Computed values

With DFT-PBEsol, we obtain for neutral V_O (next to 1 Hf and 2 Ru) in HfIrO8Ru2 (Pmmm) (24-atom supercell) a D(E) averaged from about 0.4 eV below to about 0.4 eV above EF of 0.590 states/eV per atom.

With PET-OMat-S (machine-learned potential), we obtain for GeHfN8Si4 (Pm) a formation energy of -0.97 eV atom⁻¹.

Calculations on rock salt tantalum(IV) carbide with DFT-PBE (remark: doubtful) yield a D(E) averaged from about 0.4 eV below to about 0.4 eV above EF of 0.301 states/eV per atom.

Calculations on a two-dimensional structure of GeSb2Se2Te2 (R3m) (1L nanosheet) with optB88-vdW (remark: doubtful) yield an ionization energy of 5.04 eV.

Calculations on a thin (111)-oriented layer of Ag2O (disilver oxide) (approximately 8 Å thick) with optB86b-vdW yield an ionization energy of 5.22 eV.

Experiment gives GeSe (Pnma) an electron affinity of 4.27 eV (ionisation energy less the band gap). Calculations on a two-dimensional structure of alpha-germanium(II) selenide (4 ML) with rev-vdW-DF2 yield a conduction band minimum below the vacuum level of 3.89 eV.

Calculations on I substituting for Te (next to 4 Hg) in CdHg2Te3 (P3m1) (1 in 12) with MACE-MPA-0 (machine-learned potential) yield a ΔE_sub of -0.09 eV.

Calculations on the (100) Ruddlesden–Popper KLaO4Ti surface (slab thickness = 7.6 Å) with DFT-r2SCAN yield a specific surface energy of 0.91 J m-2.

With DFT-PBEsol, we obtain for the (110) face of RuO2 (ruthenia) (I4_1/amd) (slab thickness = 4.0 Å) a D(E) averaged from about 0.2 eV below to about 0.2 eV above EF of 1.316 states/eV per atom.

With DFT-r2SCAN, we obtain for neutral V_Ge (next to 3 Ge and 1 Si) in Ge3Si11 (R3m) (supercell of 42 atoms, under germanium-rich conditions) (remark: doubtful: it includes the strain energy of another functional's geometry) an E_form of 2.73 eV.

With DFT (LDA), we obtain for ThSiO4 (thorium(IV) silicate) (I4_1/amd) a theoretical minimum direct band gap of 4.971 eV.

Calculations on the (11-20) AlAsIn2Sb2 surface (P3m1) (slab thickness = 6.6 Å) with DFT-PBEsol yield a specific surface energy of 0.46 J m-2.

Experimentally, bulk Mo (Im-3m) has a band gap of 0 eV (a metal, no gap). With DFT-r2SCAN, we obtain for the (001) face of Mo (molybdenum) (slab thickness = 6.3 Å) a theoretical energy gap of 0.00 eV.

Calculations on Al2In3N8ScY2 (Cmm2) with DFT-PBE yield a formation energy of -0.65 eV atom⁻¹.

Calculations on a two-dimensional structure of S4SeTe3Zr4 with DFT-HSE06 (remark: doubtful: the step to a band edge, which was taken from another method's bands, may not hold here) yield a workfunction of 4.87 eV.

Calculations on a two-dimensional structure of Bi4S3Se3 (C2/m) (1L nanosheet) with HSE06@PBE yield a conduction band minimum below the vacuum level of 4.93 eV.

With HSE06@PBE, we obtain for the (10-10) Al2GaLi3O6 surface (P31m) (slab thickness = 9.3 Å) an ionization energy of 7.23 eV.

With vdW-DF2, we obtain for a neutral Ge-on-Se antisite (site 4 of 4) in a sheet of GeSb2Se4 (28-atom cell, from the pure elements) (remark: doubtful: it includes the strain energy of another functional's geometry) an E_form of 1.34 eV.

With DFT-PBE, we obtain for the (001) surface of Ag2CuAl2 (Immm) (6.8 Å film) (remark: doubtful) a D(E) averaged from about 0.2 eV below to about 0.2 eV above EF of 0.558 states/eV per atom.

With DFT-r2SCAN, we obtain for B8Sc3Y (P6/mmm) a cell volume per atom of 10.6 Å³ per atom.

With DFT-r2SCAN, we obtain for P_N in zinc blende gallium mononitride (F-43m) (1 of 27 replaced) a ΔE_sub of 2.45 eV.

With PBE+D4, we obtain for a two-dimensional structure of Bi2S3Sb2Te3 an ionization energy of 5.39 eV.

Calculations on B_C (next to 6 Ta) in C4HfTa3 (Pm-3m) (1 of 16 replaced) with DFT-PBE (remark: doubtful) yield a ΔE_sub of -0.14 eV.

With DFT-r2SCAN, we obtain for a two-dimensional structure of Se5TeW3 (remark: doubtful) a conduction band minimum below the vacuum level of 3.49 eV.